According to r2SCAN, Ti4ZnN2 (space group P63/mmc) has a formation energy of -1.25 eV/atom.
At the r2SCAN+rVV10 level, Mg2CdZnS4 (space group I-42m) shows a shear modulus of 22 GPa and a Young's modulus of 59 GPa.
At the optB86b-vdW level, ilmenite NaNbO3 shows a formation energy of -2.67 eV/atom. In the lab, NaNbO3 (orthorhombic perovskite, Pbcm) shows a formation enthalpy of -1299 kJ/mol, or -2.692 eV/atom (powder, 298 K, oxide melt solution calorimetry with thermochemical cycle).
According to GW (G0W0 from r2SCAN), ScAlO3 perovskite (space group Pnma) has a calculated band gap of 7.67 eV.
At the r2SCAN level, Zr4CuGa (space group P4/mcc) (remark: the magnetic order is undecided) shows a magnetic moment of 0.15 μB/atom.
According to strained cells' stresses (r2SCAN+rVV10), ferrielectric CuInP2S6 has a longitudinal modulus, as AMSET was given it of 62 GPa.
At the Boltzmann equation in r2SCAN, with Zn's mass set to 200.6 level, ZnBeSe2 (space group I-42d) (temperature: 300, grain: 20, mass of: Zn, mass: 200.6) shows a mean lattice thermal conductivity at 300 K by the Boltzmann equation in r2SCAN, with one element's mass changed of 9.04 W/(m K), a lattice thermal conductivity in its best direction at 300 K by the Boltzmann equation in r2SCAN, with one element's mass changed of 9.10 W/(m K), a lattice thermal conductivity in its worst direction at 300 K by the Boltzmann equation in r2SCAN, with one element's mass changed of 9.01 W/(m K), a ratio of the best direction's lattice thermal conductivity to the worst's at 300 K by the Boltzmann equation in r2SCAN, with one element's mass changed of 1.01, a mean lattice thermal conductivity with one isotope of each element at 300 K by the Boltzmann equation in r2SCAN, with one element's mass changed of 9.49 W/(m K) and a mean width of the phonons, as a share of their frequency, at 300 K by the Boltzmann equation in r2SCAN, with one element's mass changed of 0.79 %.
According to phonons alone in r2SCAN, at 300 K, Sr2InGe (space group P21/m) has a mean free path of electrons at 300 K in r2SCAN of 4.9 nm.
According to r2SCAN, WNiB2 (space group Amm2) has a formation energy of -0.24 eV/atom.
At the rev-vdW-DF2 level, PdS2Cl6 (space group P-1) shows a density of 2.80 g/cm³ and an energy above competing phases of 2 meV/atom.
According to HSE06, TlFeMo2O8 (space group P-3m1) has a calculated band gap of 3.91 eV.
At the HSE06 level, Sb3S4Cl (space group C2/m) shows a magnetic moment of 0.00 μB/atom.
According to Boltzmann equation in r2SCAN, Sr3Al2N4 (space group Pnna) has a share of the lattice thermal conductivity that is tunnelling between modes at 300 K by the Boltzmann equation in r2SCAN of 14.90 %, a ratio of the best direction's lattice thermal conductivity to the worst's at 300 K by the Boltzmann equation in r2SCAN of 2.22, a lattice thermal conductivity in r2SCAN at 300 K in the worst direction of 2.63 W/(m K), a mean width of the phonons, as a share of their frequency, at 300 K by the Boltzmann equation in r2SCAN of 1.80 % and a mean lattice thermal conductivity at 300 K by the Boltzmann equation in r2SCAN of 3.74 W/(m K).
At the r2SCAN+rVV10 level, the (001) surface of CrSI (space group Pmmn) shows an ionization potential of 5.86 eV.
At the r2SCAN level, Bi4Fe3ScO12 (space group C2) shows a bulk modulus of 112 GPa.
According to r2SCAN+rVV10, Ta8Os (space group R-3) has a formation energy of -0.16 eV/atom.
At the HSE06 level, CdZnSi2P4 (space group I-4) shows a complexity factor of the holes in HSE06 of 1.5, a hole mass in HSE06, in the lightest direction of 0.52 mₑ, a hole mass in HSE06, in the heaviest direction of 0.62 mₑ, a least vertical distance from the holes' band to the next, near its edge, in HSE06 of 0.04 eV, an assured complexity factor of the holes in HSE06 of 1.5 and an assured density-of-states mass of the holes in HSE06 of 0.76 mₑ.
At the r2SCAN level, the (221) surface of Li3Mg8Ag (space group C2/m) shows a surface energy of 0.76 J/m2.
According to r2SCAN+rVV10, DySb3S6 (space group P21/m) has a formation energy of -0.80 eV/atom.
According to r2SCAN, Ta7Cr (space group R-3m) has a magnetic moment of 0.00 μB/atom.
According to r2SCAN+rVV10, Ge4SeS3 (space group P-1) has a lattice thermal conductivity in its best direction at 300 K by the Boltzmann equation in r2SCAN of 7.54 W/(m K).
According to HSE06, Er5Rh2O12 (space group C2/m) (remark: 4f levels left out) has a calculated band gap of 0.76 eV.
At the r2SCAN level, InGeCl3 (space group R3c) shows a magnetic moment of 0.00 μB/atom.
According to r2SCAN, the (10-10) face of Pb3SnO8 (space group P3221) has a surface energy of 0.18 J/m2.